Simulation summary

In2AlGaS6 (space group R3); HSE06@PBE; calculated band-gap energy 1.9 eV
MgFeB4 (space group P6/mmm), (11-20) surface, 6.0 Å film; DFT (PBE); net spin moment 0.1 Bohr magnetons per atom
InAl2PAs2(100) slab (space group Imm2), film 4.1 angstroms in thickness; PBE+D4; ionization potential (IP) 5.7 eV
K3Sb (space group P63/mmc); DFT (PBEsol); heat of formation -0.4 eV per atom [lab value: formation enthalpy = -180 kJ/mol (298 K, thermochemical tables)]